Crystal & Space group & System & Method & Result & experiment \\
\hline
InBN$_2$ & P$\bar{4}$m2, no. 115 & - & PBEsol & elastic stiffness constant C$_{13}$ 155.1 GPa; elastic stiffness constant C$_{33}$ 428.0 GPa; elastic stiffness constant C$_{44}$ 118.6 GPa; Hill-averaged Poisson ratio 0.279; polycrystalline longitudinal sound velocity 7.590 km s⁻¹; polycrystalline shear wave velocity 4.202 km s⁻¹ & - \\
TaTiC & R3m, no. 160 & - & PBEsol & elastic stiffness constant C$_{13}$ 119.1 GPa; elastic stiffness constant C$_{33}$ 311.7 GPa; elastic stiffness constant C$_{44}$ 15.95 GPa; ħω_p (directional average) 4.592 eV; intraband plasma frequency ω$_p$ (E ∥ ab) 4.315 eV; c-axis unscreened plasma energy 5.102 eV & - \\
VAs & P63/mmc & - & PBEsol & elastic stiffness constant C$_{13}$ 152.4 GPa; elastic stiffness constant C$_{33}$ 303.3 GPa; elastic stiffness constant C$_{44}$ 194.8 GPa; Hill-averaged Poisson ratio 0.262; polycrystalline longitudinal sound velocity 6.255 km s⁻¹; polycrystalline shear wave velocity 3.554 km s⁻¹ & - \\
V$_2$ZrHfN$_4$ & P4/mmm, no. 123 & - & PBEsol & elastic stiffness constant C$_{13}$ 88.10 GPa; elastic stiffness constant C$_{33}$ 573.3 GPa; elastic stiffness constant C$_{44}$ 123.3 GPa; highest spin magnetic moment among all atomic sites 0.726 μ_B; Hill-averaged Poisson ratio 0.242; polycrystalline longitudinal sound velocity 7.383 km s⁻¹ & - \\
W$_2$TaTi & P4mm, no. 99 & - & PBEsol & elastic stiffness constant C$_{13}$ 164.9 GPa; elastic stiffness constant C$_{33}$ 293.5 GPa; elastic stiffness constant C$_{44}$ 74.20 GPa; ħω_p (directional average) 6.751 eV; intraband plasma frequency ω$_p$ (E ∥ ab) 7.126 eV; c-axis unscreened plasma energy 5.931 eV & - \\
Sn$_2$CuAg & P$\bar{3}$m1, no. 164 & - & r2SCAN & elastic stiffness constant C$_{13}$ 49.43 GPa; elastic stiffness constant C$_{33}$ 119.2 GPa; elastic stiffness constant C$_{44}$ 35.43 GPa; ħω_p (directional average) 7.487 eV; intraband plasma frequency ω$_p$ (E ∥ ab) 8.017 eV; c-axis unscreened plasma energy 6.293 eV & - \\
NbZrN & P3m1, no. 156 & - & PBEsol & elastic stiffness constant C$_{13}$ 122.3 GPa; elastic stiffness constant C$_{33}$ 396.8 GPa; elastic stiffness constant C$_{44}$ 83.21 GPa; ħω_p (directional average) 2.800 eV; intraband plasma frequency ω$_p$ (E ∥ ab) 2.618 eV; c-axis unscreened plasma energy 3.134 eV & - \\
rutile SnO$_2$ & P4$_2$/mnm, no. 136 & - & PBEsol & elastic stiffness constant C$_{13}$ 142.8 GPa; elastic stiffness constant C$_{33}$ 402.8 GPa; elastic stiffness constant C$_{44}$ 89.11 GPa; Hill-averaged Poisson ratio 0.300 & C13 156 GPa (single crystal, ultrasonic pulse superposition), C33 449.6 GPa (single crystal), C44 103.1 GPa (single crystal, 300 K), Poisson's ratio 0.294 (rutile, 298 K, Hill average from single-crystal constants, ultrasonic pulse) \\
Ga$_2$InP$_3$ & I$\bar{4}$m2, no. 119 & - & PBEsol & elastic stiffness constant C$_{13}$ 57.76 GPa; elastic stiffness constant C$_{33}$ 120.3 GPa; elastic stiffness constant C$_{44}$ 55.60 GPa; Hill-averaged Poisson ratio 0.263; empirically estimated Vickers hardness 6.633 GPa; polycrystalline longitudinal sound velocity 5.557 km s⁻¹ & - \\
CuIrTa$_2$ & I4/mmm, no. 139 & - & PBEsol & elastic stiffness constant C$_{13}$ 199.5 GPa; elastic stiffness constant C$_{33}$ 379.1 GPa; elastic stiffness constant C$_{44}$ 129.2 GPa; ħω_p (directional average) 5.716 eV; intraband plasma frequency ω$_p$ (E ∥ ab) 5.723 eV; c-axis unscreened plasma energy 5.702 eV & - \\
AlBaGe & P$\bar{6}$m2, no. 187 & - & PBEsol & elastic stiffness constant C$_{13}$ 23.05 GPa; elastic stiffness constant C$_{33}$ 70.01 GPa; elastic stiffness constant C$_{44}$ 36.87 GPa; ħω_p (directional average) 3.467 eV; intraband plasma frequency ω$_p$ (E ∥ ab) 3.870 eV; c-axis unscreened plasma energy 2.470 eV & - \\
AlGaScN$_3$ & I4mm, no. 107 & - & PBEsol & elastic stiffness constant C$_{13}$ 159.7 GPa; elastic stiffness constant C$_{33}$ 374.5 GPa; elastic stiffness constant C$_{44}$ 194.9 GPa; Hill-averaged Poisson ratio 0.217; polycrystalline longitudinal sound velocity 9.095 km s⁻¹; polycrystalline shear wave velocity 5.470 km s⁻¹ & - \\
NbTaSi & P3m1, no. 156 & - & PBEsol & elastic stiffness constant C$_{13}$ 153.3 GPa; elastic stiffness constant C$_{33}$ 269.8 GPa; elastic stiffness constant C$_{44}$ 82.69 GPa; ħω_p (directional average) 4.987 eV; intraband plasma frequency ω$_p$ (E ∥ ab) 5.291 eV; c-axis unscreened plasma energy 4.315 eV & - \\
YScN2 & P-4m2 & - & PBEsol & elastic stiffness constant C$_{13}$ 122.1 GPa; elastic stiffness constant C$_{33}$ 143.5 GPa; elastic stiffness constant C$_{44}$ 56.54 GPa; Hill-averaged Poisson ratio 0.377; polycrystalline longitudinal sound velocity 6.518 km s⁻¹; polycrystalline shear wave velocity 2.894 km s⁻¹ & - \\
In2ScN3 & P-3m1 & - & PBE & elastic stiffness constant C$_{13}$ 85.64 GPa; elastic stiffness constant C$_{33}$ 333.8 GPa; elastic stiffness constant C$_{44}$ 81.86 GPa; Hill-averaged Poisson ratio 0.257; polycrystalline longitudinal sound velocity 6.602 km s⁻¹; polycrystalline shear wave velocity 3.773 km s⁻¹ & - \\
ordered Sc$_{0.5}$In$_{0.5}$N & R$\bar{3}$m, no. 166 & - & PBEsol & elastic stiffness constant C$_{13}$ 102.3 GPa; elastic stiffness constant C$_{33}$ 358.8 GPa; elastic stiffness constant C$_{44}$ 86.02 GPa; Hill-averaged Poisson ratio 0.263; polycrystalline longitudinal sound velocity 7.230 km s⁻¹; polycrystalline shear wave velocity 4.099 km s⁻¹ & - \\
hexagonal ZnS & - & (0001) plane strained biaxially by -2% & PBEsol & elastic stiffness constant C$_{13}$ 54.02 GPa; elastic stiffness constant C$_{33}$ 165.9 GPa; elastic stiffness constant C$_{44}$ 27.42 GPa; ΔE vs. the undeformed cell 8.889 meV atom⁻¹; average in-plane stress (tensile positive) -3.326 GPa; Hill-averaged Poisson ratio 0.330 & unstrained ZnS (P63mc): C13 50.9 GPa, C33 138 GPa (single crystal, ultrasonic), C44 28.6 GPa, Poisson's ratio 0.31 (single crystal) \\
hcp Mg & P63/mmc & - & PBEsol & elastic stiffness constant C$_{13}$ 21.29 GPa; elastic stiffness constant C$_{33}$ 68.47 GPa; elastic stiffness constant C$_{44}$ 18.84 GPa; ħω_p (directional average) 7.737 eV; intraband plasma frequency ω$_p$ (E ∥ ab) 7.543 eV; c-axis unscreened plasma energy 8.111 eV & C13 21.7 GPa (hexagonal, single crystal, 293 K, ultrasonic), C33 61.5 GPa (hexagonal, single crystal, 298 K), C44 16.5 GPa (single crystal) \\
NiCuAl & P3m1 & - & r2SCAN & elastic stiffness constant C$_{13}$ 93.43 GPa; elastic stiffness constant C$_{33}$ 308.8 GPa; elastic stiffness constant C$_{44}$ 57.83 GPa; ħω_p (directional average) 6.052 eV; intraband plasma frequency ω$_p$ (E ∥ ab) 5.505 eV; c-axis unscreened plasma energy 7.018 eV & - \\
AlB2-type TaB$_2$ & P6/mmm, no. 191 & - & PBEsol & elastic stiffness constant C$_{13}$ 214.0 GPa; elastic stiffness constant C$_{33}$ 473.9 GPa; elastic stiffness constant C$_{44}$ 232.9 GPa; ħω_p (directional average) 9.136 eV; intraband plasma frequency ω$_p$ (E ∥ ab) 9.043 eV; c-axis unscreened plasma energy 9.319 eV & - \\
HfNbC2 & P4/mmm & - & PBEsol & elastic stiffness constant C$_{13}$ 109.2 GPa; elastic stiffness constant C$_{33}$ 655.9 GPa; elastic stiffness constant C$_{44}$ 184.1 GPa; ħω_p (directional average) 6.103 eV; intraband plasma frequency ω$_p$ (E ∥ ab) 5.897 eV; c-axis unscreened plasma energy 6.495 eV & - \\
GaB$_2$N$_2$P & I$\bar{4}$m2, no. 119 & - & PBEsol & elastic stiffness constant C$_{13}$ 135.2 GPa; elastic stiffness constant C$_{33}$ 415.1 GPa; elastic stiffness constant C$_{44}$ 195.9 GPa; Hill-averaged Poisson ratio 0.194; empirically estimated Vickers hardness 24.74 GPa; polycrystalline longitudinal sound velocity 9.956 km s⁻¹ & - \\
WHfN$_2$ & P$\bar{6}$m2, no. 187 & - & PBEsol & elastic stiffness constant C$_{13}$ 164.9 GPa; elastic stiffness constant C$_{33}$ 642.9 GPa; elastic stiffness constant C$_{44}$ 200.3 GPa; ħω_p (directional average) 1.891 eV; intraband plasma frequency ω$_p$ (E ∥ ab) 2.237 eV; c-axis unscreened plasma energy 0.849 eV & - \\
ZrHfCAs & P4/mmm, no. 123 & - & r2SCAN & elastic stiffness constant C$_{13}$ 57.86 GPa; elastic stiffness constant C$_{33}$ 384.4 GPa; elastic stiffness constant C$_{44}$ 81.56 GPa; Hill-averaged Poisson ratio 0.230; polycrystalline longitudinal sound velocity 5.910 km s⁻¹; polycrystalline shear wave velocity 3.499 km s⁻¹ & - \\
HfTaC$_2$ & P4/mmm, no. 123 & using the TaNbC$_2$ cell parameters & LDA & elastic stiffness constant C$_{13}$ 143.2 GPa; elastic stiffness constant C$_{33}$ 871.7 GPa; elastic stiffness constant C$_{44}$ 209.0 GPa; Hill-averaged Poisson ratio 0.224; polycrystalline longitudinal sound velocity 7.019 km s⁻¹; polycrystalline shear wave velocity 4.184 km s⁻¹ & - \\
Ir$_2$AgTi & P4/mmm, no. 123 & - & PBEsol & elastic stiffness constant C$_{13}$ 202.9 GPa; elastic stiffness constant C$_{33}$ 349.1 GPa; elastic stiffness constant C$_{44}$ 150.1 GPa; ħω_p (directional average) 4.314 eV; intraband plasma frequency ω$_p$ (E ∥ ab) 4.630 eV; c-axis unscreened plasma energy 3.600 eV & - \\
Ru2IrNi & P-6m2 & - & PBEsol & elastic stiffness constant C$_{13}$ 194.4 GPa; elastic stiffness constant C$_{33}$ 561.2 GPa; elastic stiffness constant C$_{44}$ 111.8 GPa; Hill-averaged Poisson ratio 0.299; polycrystalline longitudinal sound velocity 5.986 km s⁻¹; polycrystalline shear wave velocity 3.203 km s⁻¹ & - \\
Na3As-type Li$_3$P & - & - & PBEsol & elastic stiffness constant C$_{13}$ 3.59 GPa; elastic stiffness constant C$_{33}$ 107.2 GPa; elastic stiffness constant C$_{44}$ 25.67 GPa; Hill-averaged Poisson ratio 0.164; polycrystalline longitudinal sound velocity 7.692 km s⁻¹; polycrystalline shear wave velocity 4.876 km s⁻¹ & - \\
CuAu-ordered Ga$_{0.5}$Al$_{0.5}$N & P$\bar{4}$m2, no. 115 & - & PBEsol & elastic stiffness constant C$_{13}$ 152.2 GPa; elastic stiffness constant C$_{33}$ 274.2 GPa; elastic stiffness constant C$_{44}$ 162.6 GPa; Hill-averaged Poisson ratio 0.259; empirically estimated Vickers hardness 16.85 GPa; polycrystalline longitudinal sound velocity 8.509 km s⁻¹ & - \\
B11 AuTi & - & - & PBEsol & elastic stiffness constant C$_{13}$ 133.3 GPa; elastic stiffness constant C$_{33}$ 229.5 GPa; elastic stiffness constant C$_{44}$ 100.8 GPa; Hill-averaged Poisson ratio 0.308; polycrystalline longitudinal sound velocity 4.561 km s⁻¹; polycrystalline shear wave velocity 2.404 km s⁻¹ & - \\
HfTiCAs & P3m1, no. 156 & - & PBEsol & elastic stiffness constant C$_{13}$ 129.0 GPa; elastic stiffness constant C$_{33}$ 229.7 GPa; elastic stiffness constant C$_{44}$ 32.92 GPa; ħω_p (directional average) 3.930 eV; intraband plasma frequency ω$_p$ (E ∥ ab) 4.391 eV; c-axis unscreened plasma energy 2.786 eV & - \\
Al$_3$GaSb$_2$As$_2$ & P$\bar{4}$m2, no. 115 & - & PBEsol & elastic stiffness constant C$_{13}$ 46.17 GPa; elastic stiffness constant C$_{33}$ 89.29 GPa; elastic stiffness constant C$_{44}$ 42.90 GPa; Hill-averaged Poisson ratio 0.268; empirically estimated Vickers hardness 5.117 GPa; polycrystalline longitudinal sound velocity 4.942 km s⁻¹ & - \\